DFT results

With PBE0@PBE, we obtain for an ordered Mg<sub>0.25</sub>Zn<sub>0.75</sub>O(0 1 0) slab (Cm) (6.5 Å thick film) a calculated direct band gap of 4.338 eV. In the lab, Mg0.25Zn0.75O (alloy, wurtzite, P63mc) shows a band gap of 3.8 eV (film, 300 K, optical absorption). Calculations on the (010) surface of ZrPtSi2 (Pmc21) (6.9 Å film) with revPBE yield a vacuum work function of 2.3 eV. Calculations on the (001) surface of NaZnF3 (Pnma) (10.8 Å film) with DFT (PBE) (remark: doubtful: it includes the strain energy of another functional's geometry) yield a γ<sub>surf</sub> of 0.4 J m-2. With AM05, we obtain for the (110) surface of chalcopyrite AgGaS2 (I-42d) (5.9 Å film) an E<sub>vac</sub> − E<sub>VBM</sub> of 5.8 eV. Calculations on the (001) surface of rock-salt AgCl (Fm-3m) (10.9 Å film) with DFT (PBE) yield an electron affinity (EA) of 4.3 eV. When AgCl (Fm-3m) is measured, the electron affinity is 3 eV. With DFT-LDA, we obtain for Sn incorporated on the Al sublattice (Sn_Al) in AlScSe3 (#156) (1 in 7) (remark: doubtful: it includes the strain energy of another functional's geometry) a substitutional energy of 2.2 eV. With DFT-LDA, we obtain for chalcopyrite silver aluminum telluride an enthalpy of formation of -0.3 eV per atom. With PBE+D3, we obtain for Ga2AlP3 (P3m1) a calculated electronic band gap of 1.6 eV.